Simulation summary

1. Pd₅TlAs [P4/mmm, no. 123], [100] axis strained uniaxially by +2%: DFT-PBEsol density of states within about 0.2 eV of the Fermi energy 0.157 states/eV per atom, E_strain 2.240 meV per atom, uniaxial stress (+ tensile, − compressive) 2.242 GPa
2. Mo3VS8 [Pmm2], -0.5% biaxial strain in the (010) plane: PBE+D3(BJ) unit-cell parameter a 3.132 Å, lattice constant b 11.88 Å, c lattice constant 5.433 Å, theoretical density 4.889 g/cm³, average nearest-neighbor distance ⟨d_NN⟩ 2.371 Å, minimum first-shell distance around V 2.335 Å
3. CdCl₂ (cadmium chloride) [R-3m, no. 166]: revPBE+D3(BJ) computed minimum direct band gap 3.647 eV [experiment: band gap = 6.4 eV (single crystal, near-normal-incidence reflectance)]
4. TaNbSe2S2I4, sheet, +1.5% uniaxial strain in its plane, at right angles to a shortest lattice vector: DFT-PBEsol CBM effective mass 0.98 m_e
5. GeSc₂Te₄, free-standing 2D crystal: DFT-PBEsol E_vac − E_F 4.89 eV
6. Sr2CuWO6 [Fm-3m], at 2 GPa: DFT-PBE net magnetization 0.10 μ_B/atom
7. Li2FeP2S6 [P312], +1% biaxial strain in the (0001) plane: DFT-PBEsol unit-cell parameter a 6.002 Å, c lattice constant 6.445 Å, theoretical density 2.676 g/cm³, average nearest-neighbor distance ⟨d_NN⟩ 2.195 Å, minimum first-shell distance around Li 2.609 Å, longest Li bond length in the first coordination shell 2.663 Å
8. SrCaO₂ [R-3m, no. 166]: DFT-PBE G_VRH 61.89 GPa, Young's modulus (Voigt–Reuss–Hill average) 151.5 GPa, c11 172.2 GPa, c12 52.06 GPa, c13 48.51 GPa